{"compound": "tetragonal silicon disulfide", "experimental value": "SiS2 (Ibam): formation enthalpy = -250 kJ/mol, or -0.88 eV/atom (298 K, thermochemical tables)", "method": "PET-MAD-S 1.6 (machine-learned potential)", "remark": "doubtful: it includes the strain energy of another functional's geometry", "E_f [eV/atom]": -0.76}
{"compound": "Na2Ba6BiSbO12", "space_group": "#148", "method": "SevenNet-l3i5 (machine-learned potential)", "E_f [eV/atom]": -2.18}
{"compound": "KScHf2O6", "space_group": "#25", "method": "PBE", "E_f [eV/atom]": -3.12}
{"compound": "MgCd2ZnO4", "space_group": "#156", "method": "LDA", "remark": "doubtful: it includes the strain energy of another functional's geometry", "E_f [eV/atom]": -1.74}
{"compound": "Li2AlPTe", "space_group": "#123", "method": "PBEsol", "E_f [eV/atom]": -0.53}
{"compound": "MgSb2", "space_group": "#139", "method": "LAK", "remark": "doubtful: it includes the strain energy of another functional's geometry", "E_f [eV/atom]": 0.21}
{"compound": "Ho2Fe15Pb2", "space_group": "#166", "method": "PBE", "E_f [eV/atom]": 0.13}
{"compound": "Cd7S3Se2Te2", "space_group": "#44", "method": "PBE", "E_f [eV/atom]": -0.56}
{"compound": "ordered ZnS0.5Se0.5", "space_group": "#156", "method": "PET-MAD-S 1.6 (machine-learned potential)", "E_f [eV/atom]": -0.93}
{"compound": "SnC7", "space_group": "#215", "method": "PBE", "E_f [eV/atom]": 1.32}
{"compound": "AgAu2", "space_group": "Cmmm", "method": "PBEsol", "E_f [eV/atom]": 0.01}
{"compound": "TiSiC2", "space_group": "#186", "method": "PBE", "E_f [eV/atom]": -0.10}
{"compound": "ordered Ge0.5Si0.5O2", "space_group": "#5", "system": "C2-ordered, unlike-pair fraction 12%", "method": "SevenNet-l3i5 (machine-learned potential)", "remark": "doubtful: the cells may differ in a second way, such as a distortion that only some of them made, so their differences needn't come from the stated change", "E_f [eV/atom]": -2.20}
{"compound": "Cd5Ge3H", "space_group": "#140", "method": "PBE+D3(BJ)", "E_f [eV/atom]": 0.23}
{"compound": "zinc silicon nitride", "space_group": "#160", "method": "PBE+D2", "E_f [eV/atom]": -0.58}
{"compound": "HgIn2Te4", "space_group": "#39", "method": "PBEsol", "E_f [eV/atom]": -0.25}
{"compound": "PtNi3Pd2Si2", "space_group": "#6", "method": "SevenNet-l3i5 (machine-learned potential)", "E_f [eV/atom]": -0.51}
{"compound": "tetragonal palladium oxide", "space_group": "#131", "experimental value": "formation enthalpy = -119 kJ/mol, or -0.617 eV/atom (tetragonal)", "method": "revPBE", "remark": "doubtful: it includes the strain energy of another functional's geometry", "E_f [eV/atom]": -0.26}
{"compound": "aluminum phosphate", "space_group": "#4", "experimental value": "AlPO4 (berlinite, P3121): formation enthalpy = -1733.4 kJ/mol (298.15 K)", "method": "MS2", "remark": "doubtful: it includes the strain energy of another functional's geometry", "E_f [eV/atom]": -2.60}
{"compound": "WNb3", "space_group": "P4/mmm", "method": "PET-OMat-S (machine-learned potential)", "E_f [eV/atom]": 0.00}
{"compound": "TaP2SbO10", "space_group": "P4mm", "method": "PBEsol", "E_f [eV/atom]": -1.57}
{"compound": "SnPbGe2", "space_group": "#115", "method": "LDA", "remark": "doubtful: it includes the strain energy of another functional's geometry", "E_f [eV/atom]": 0.15}
{"compound": "Ru2CoPtSi8", "space_group": "#166", "method": "SevenNet-0 (machine-learned potential)", "E_f [eV/atom]": -0.44}
{"compound": "CsCl-type PdMg", "space_group": "Pm-3m", "method": "PBEsol", "E_f [eV/atom]": -0.70}
{"compound": "Ge2BiGaTe5", "space_group": "#156", "system": "P3m1-ordered, unlike-pair fraction 10%", "method": "rev-vdW-DF2", "E_f [eV/atom]": -0.13}
{"compound": "RuFe2Pt", "space_group": "P4/mmm", "method": "PBEsol", "remark": "not the ground state", "E_f [eV/atom]": 0.12}
{"compound": "ordered ZnSe0.5Te0.5", "space_group": "#160", "method": "PBE", "remark": "doubtful: it includes the strain energy of another functional's geometry", "E_f [eV/atom]": -0.54}
{"compound": "ordered Sn0.125Si0.875C", "space_group": "#156", "method": "PBEsol", "E_f [eV/atom]": -0.07}
{"compound": "SrAl2HfO6", "space_group": "#123", "method": "r²SCAN", "E_f [eV/atom]": -3.26}
{"compound": "Pb2Zn2SSe3", "space_group": "#6", "method": "SevenNet-l3i5 (machine-learned potential)", "E_f [eV/atom]": -0.57}
{"compound": "TiRu2In", "space_group": "#123", "method": "PET-MAD-S 1.6 (machine-learned potential)", "E_f [eV/atom]": -0.45}
{"compound": "TlPbCrF6", "space_group": "#163", "method": "PBE+U", "E_f [eV/atom]": -2.69}